Computed values

| crystal | space group | system | functional | remark | result | measured |
|---|---|---|---|---|---|---|
| α-quartz SiO2 | P3121 | (0001) surface, 7.3 Å film | GGA-PBE | - | ionization potential 8.5 eV | SiO2 (amorphous): ionisation energy = 9.4 eV |
| monoclinic IrPtSi₂ | No. 11 | (010) surface plane, 7.2 Å thick | PW91 | - | density of electronic states g(E) within roughly 0.2 eV on either side of the Fermi level 0.430 states/eV per atom | - |
| Sn2Ge2Se3Te | Pm | - | optB88-vdW | - | harmonic mean of the directional hole effective masses 0.225 m_0 | - |
| orthorhombic Nb₂CN | No. 44 | chlorine replacing nitrogen (Cl_N), 1 of 8 replaced | GGA-PBE | - | ΔE_sub 2.2 eV | - |
| monoclinic MoSeTe | No. 8 | two-dimensional (2D) nanosheet, number of layers: 1 | r²SCAN | doubtful | ionization potential 4.9 eV | - |
| hexagonal ordered Hf₀.₅Zr₀.₅N | No. 187 | (112̄0) surface plane, 7.9 Å thick | vdW-DF-C09 | - | density of electronic states g(E) within roughly 0.2 eV on either side of the Fermi level 0.526 states/eV per atom | - |
| wurtzite InP | P63mc | (10-10) surface, 7.3 Å film | HSE03 | - | ionization potential 5.5 eV | InP (phase not stated): ionisation energy = 5.69 eV (photothreshold) |
| rock-salt InSe | Fm-3m | (110) surface, 10.5 Å film | r²SCAN | - | vacuum work function 4.5 eV | InSe (R3m): work function = 4.5 eV ((001) face, XPS secondary-electron cutoff) |
| alpha-MoSi₂ | - | (100) surface plane, 4.8 Å thick | GGA-PBEsol | - | surface energy σ 2.9 J m⁻² | - |
| zinc-blende SiC | - | (110) surface plane, H-terminated 10.8 Å slab | HSE06@PBE | - | calculated direct gap E_g,dir 2.853 eV | bulk SiC (3C, F-43m): smallest direct gap = 6.0 eV (298 K) |
| AlTaO4 | C2/m | (100) surface, 5.8 Å film | GGA-PBE | - | calculated direct gap E_g,dir 4.523 eV | - |
| monoclinic ordered GeS₀.₂₅Se₀.₅Te₀.₂₅ | No. 6 | - | rev-vdW-DF2 | - | shear modulus (VRH average) 18.30 GPa; E_VRH 45.42 GPa; ν_H 0.241 | - |
| monoclinic KMnS₂ | No. 15 | - | GGA-PBE | - | shortest interatomic distance 2.188 angstrom | - |
| monoclinic ordered BiSb₀.₅As₁.₅ | No. 8 | - | GGA-PBE | - | average volume per atom 29 A^3/atom | - |
| tetragonal ordered Sr₀.₅Ca₀.₅TiO₃ | No. 121 | sodium replacing strontium (Na_Sr), 1 of 4 replaced | GGA-PBE | - | unit-cell parameter a 5.471 angstrom; cell length c 7.854 angstrom; average bond length at the dopant site (12 nearest neighbors) 2.779 angstrom; relative variation of the volume per atom -0.463 % | - |
| rhombohedral PdAu | No. 166 | neutral palladium vacancy defect (v_Pd), Pd-rich limit, 32-atom supercell under -0.5% (0001) biaxial strain ({111} of the parent cubic lattice) | GGA-PBEsol | - | defect formation energy 1.4 eV | - |
| rhombohedral ordered In₀.₅Ga₀.₅Te | No. 166 | - | r²SCAN | - | unit-cell parameter a 4.292 angstrom; cell length c 20.87 angstrom | - |
| rhombohedral Lu₂ScAlO₆ | No. 146 | - | BLYP | - | average volume per atom 12 A^3/atom | - |
| cubic TiTaRu₂ | No. 225 | (110) surface plane, 6.6 Å thick | GGA-PBE | - | vacuum work function 4.5 eV | - |
| tetragonal Cu₃Se₂ | No. 113 | (100) surface plane, 9.4 Å thick | GGA-PBEsol | - | vacuum work function 5.5 eV | - |
| rhombohedral Zn₂PBr | No. 160 | arsenic replacing phosphorus (As_P), biaxially strained by +1% in the ordered crystal's own (0001) plane, 1 out of 7 | PET-OMat-S (machine-learned potential) | - | ΔE_sub 0.2 eV | - |
| orthorhombic W₂MoSi₆ | No. 21 | - | GGA-PBE | - | unit-cell parameter a 4.613 angstrom; unit-cell edge length b 7.998 angstrom; cell length c 6.632 angstrom; calculated density 8.580 g/cm^3; average nearest-neighbor distance 2.572 angstrom; shortest interatomic distance 2.565 angstrom | - |
| trigonal ordered Sn₀.₂₅Si₀.₂₅Ge₀.₅ | No. 156 | tantalum replacing tin (Ta_Sn) (site 3 of 3), 1 of 9 replaced | GGA-PBEsol | - | unit-cell parameter a 4.098 angstrom; cell length c 20.37 angstrom; average bond length at the dopant site (4 nearest neighbors) 2.491 angstrom; relative variation of the volume per atom -0.690 % | - |
| alpha-TiBr₃ | - | manganese replacing titanium (Mn_Ti), 25% Mn substitution | DFT-LDA | - | calculated largest gap near E_F 0.904 eV; calculated HOMO-LUMO energy gap ΔE_HL 0.000 eV | - |